* Ag2SrI4 in #12: DFT-LDA calculated smallest direct gap 1.910 eV
* LiCaCoH6 in #216, +1% biaxial strain in the (110) plane: GGA-PBEsol calculated smallest direct gap 1.866 eV
* Cd2Zn3Te5 in I-4m2: B3PW91 calculated smallest direct gap 2.084 eV [experiment: Cd0.4Zn0.6Te (alloy, zinc blende, F-43m): optical gap 1.7 eV (film, direct; thermally evaporated, annealed at 400 C in Ar, UV-VIS-NIR spectroscopy)]
* HSbS2 in #12, +0.8% biaxial strain in the (010) plane: DD-PBE0+SOC calculated smallest direct gap 2.218 eV
* HgCd4S2Se3 in R3m: optB86b-vdW calculated smallest direct gap 0.153 eV
* SiSSe in #46: DD-r2SCANH calculated smallest direct gap 4.786 eV
* K2ZnO2 in #72: HSE calculated smallest direct gap 3.714 eV
* ordered Cd0.8Hg0.2Te in #82: MS1 calculated smallest direct gap 0.537 eV [experiment: Cd0.8Hg0.2Te (alloy, F-43m): band gap 1.05 eV (300 K, optical transmission)]
* AlNbO4 in #216: DD-RSH-CAM calculated smallest direct gap 9.536 eV
* Mg2GeO4 in #227, +2% biaxial strain in the (001) plane: r²SCAN calculated smallest direct gap 3.930 eV [experiment: Mg2GeO4 (spinel, Fd-3m): optical gap 5.1 eV (film, spectroscopic ellipsometry)]
* ordered Mg0.75Hg0.25S in #215, +2% biaxial strain in the (110) plane: HSE calculated smallest direct gap 2.784 eV
* ordered BeMgSe1.5Te0.5 in #160: r²SCAN calculated smallest direct gap 1.742 eV